Benchmark for NiH (Fm-3m)

Debye temperature: calculated: MACE-MPA-0 (machine-learned potential) 500.5 K; r2SCAN meta-GGA 551 K; DFT (PBEsol) 569.2 K; PET-OMAD-S (machine-learned potential) 656.1 K; PET-OMat-S (machine-learned potential) 499.2 K; AM05 570 K; DFT (PBE) 531.9 K | expt.: 366 K
Lattice constant a: calculated: DFT (PBE) 3.722 Å; DFT (PBEsol) 3.67 Å; r2SCAN meta-GGA 3.681 Å | expt.: 3.74 Å (powder, 120 K, neutron diffraction); 3.725 Å (β, fcc); 3.732 Å (powder, 100 K, X-ray diffraction)
Bulk modulus: calculated: DFT (PBE) 197.6 GPa; r2SCAN meta-GGA 218 GPa; DFT (PBEsol) 224 GPa; PET-OMat-S (machine-learned potential) 208.2 GPa; AM05 219.4 GPa; MACE-MPA-0 (machine-learned potential) 190.9 GPa; PET-OMAD-S (machine-learned potential) 240.3 GPa | expt.: 191 GPa (gamma2, fcc metal lattice with octahedral H (rocksalt), powder, 300 K, x-ray diffraction equation of state)